Calculated properties

| crystal | space group | case | method | remark | result | lab value |
|---|---|---|---|---|---|---|
| NiMn5 | P-62m, hexagonal | - | r2SCAN+rVV10 | - | E_f 0.4 eV atom⁻¹ | - |
| SrMnNiGe2 | F222 | F222 order | PET-OMat-S (machine-learned potential) | - | bulk modulus B0 43 GPa | - |
| InAl3Ru2Ag | Amm2, orthorhombic | (001) in-plane biaxial strain of +1.2% | r2SCAN+SOC | - | mean density of states in a window of roughly ±0.4 eV centred on EF 0.376 states/eV per atom | - |
| Zr4CaN5 | I4/m, tetragonal | - | PBEsol | - | lowest ω_opt(Γ) (< 0 if imaginary) 170.6 cm-1 | - |
| AlB2-type TaB2 | P6/mmm | +3% biaxial strain in the (10-10) plane, other dimensions held | PBEsol | - | reflectance at 589 nm 70.63 %; optical constant n at 589 nm 2.014; absorption index k at 589 nm 4.283; optical constant n at 193 nm 2.204; absorption index k at 193 nm 2.064 | - |
| Mn3Ni5 | Cmmm | +2% uniaxial strain along [010] | r2SCAN | - | mean density of states in a window of roughly ±0.2 eV centred on EF 0.431 states/eV per atom; spin polarization P close to the Fermi level -31.27 %; max. atomic spin moment ms 3.646 μ_B | - |
| Cr2MoC | Cmcm, orthorhombic | uniaxially strained by +0.75% along [100] | r2SCAN | - | lattice constant a 2.952 angstrom; b lattice parameter 8.511 angstrom; c 6.689 angstrom; density 8.378 g cm⁻³; nearest-neighbor distance averaged over all atoms 2.135 angstrom; shortest Mo–neighbor distance in the first coordination shell 2.292 angstrom | - |
| TiAu2Sr2Se5 | C2/m, monoclinic | - | r2SCAN | - | cell volume per atom 24 Å³ per atom | - |
| Hg3Pt3La2 | Amm2, orthorhombic | -2.4% (001) biaxial strain, out-of-plane dimension fixed | r2SCAN | - | mean density of states in a window of roughly ±0.2 eV centred on EF 0.478 states/eV per atom; energy difference ΔE with respect to the unstrained lattice 18.00 meV/atom; direction-averaged in-plane stress σip (positive for tension) -5.494 GPa | - |
| ThTeF2 | Pmmn, orthorhombic | - | mTASK | doubtful | conduction-band effective mass 4.24 m₀ | - |
| Al2TeO6 | P-31m, trigonal | (11-20) in-plane biaxial strain of -1.5% | r2SCAN | - | conduction-band effective mass 0.37 m₀ | - |
| ZrSe2O6 | P-3m1 | +1.5% biaxial strain in the (0001) plane | r2SCAN+D3(BJ) | - | calculated band gap 4.3 eV | - |
| Ti2NiLi5 | I4/mmm | - | HSE06 | - | E_f 0.3 eV atom⁻¹ | - |
| C2H3N | P21/c, monoclinic | 1.5 GPa | r2SCAN+D3(BJ) | - | conduction-band effective mass 1.67 m₀ | - |
| FeCo2Ni2 | R3m | -1.5% biaxial strain in the (0001) plane | HSE06 | - | mean density of states in a window of roughly ±0.2 eV centred on EF 0.294 states/eV per atom; spin polarization P close to the Fermi level -27.72 %; max. atomic spin moment ms 3.145 μ_B | - |
| In2CoYb | Cmcm, orthorhombic | - | HSEsol | - | calculated band gap 0.0 eV | - |
| SiMnSe4 | C2/m, monoclinic | - | PBEsol | - | mean density of states in a window of roughly ±0.2 eV centred on EF 0.218 states/eV per atom; spin polarization P close to the Fermi level 1.19 %; max. atomic spin moment ms 3.187 μ_B | - |
| Hg2PbTe3 | P-3m1, trigonal | - | PBEsol | - | mean density of states in a window of roughly ±0.2 eV centred on EF 0.358 states/eV per atom; modulus of rigidity (Hill average) 18.54 GPa; E_Hill 49.84 GPa; elastic constant C11 76.42 GPa; elastic constant C12 40.79 GPa; elastic constant C13 43.50 GPa | - |
| Au4CaP2 | R-3m, rhombohedral | - | HSE06 | doubtful: it includes the strain energy of another functional's geometry | E_f -0.2 eV atom⁻¹ | - |
| Cu5NiRh4 | P3m1, trigonal | (0001) in-plane biaxial strain of +1% | PET-OMat-S (machine-learned potential) | - | cell volume per atom 13 Å³ per atom | - |
| VYOSe2 | C2/m, monoclinic | ferromagnetic (001) planes stacked antiferromagnetically | r2SCAN | - | mean density of states in a window of roughly ±0.2 eV centred on EF 0.514 states/eV per atom; max. atomic spin moment ms 1.893 μ_B | - |
| rocksalt TlCl | - | (110) in-plane biaxial strain of +2% | GAM | - | cell volume per atom 37 Å³ per atom | unstrained TlCl (Pm-3m): volume = 29.68 Å³/atom (diffraction) |
| M'-TaLuO4 | P2/c, monoclinic | (010) in-plane biaxial strain of -0.75% | PBEsol | - | calculated lowest direct bandgap 4.351 eV | - |
| NiGe2P3 | Cm | - | PBEsol | - | calculated band gap 0.0 eV | - |